DFT results

Ti2NbPd (Fm-3m) was studied in r2SCAN, where its electronic density of states near the Fermi level (within about 0.2 eV) equals 1.077 states/eV per atom, its ⟨vF⟩ equals 2.772 10⁵ m/s, its unscreened plasma energy averaged over polarisation directions equals 4.540 eV and its direction-averaged resistivity scaling figure of merit (ρ0λ) equals 8.461 10⁻¹⁶ Ω m².

Within v2-sregTM, BiSbAlS₄Cl (Cm) (using the BiSbAlS₄Br cell parameters) is found to have a calculated Eg (direct) of 1.856 eV.

Experiment gives ZnCu2SiS4 (Pmn21) a volume of 18.26 Å³/atom (296 K, diffraction). Within PBEsol+D3, wurtz-stannite ZnCu₂SiS₄ is found to have a volume of 17.5 A^3/atom.

Within HISS, Mo₃TeS₈ (R3̄m) is found to have a net magnetic moment μ of 0.34 μB per atom.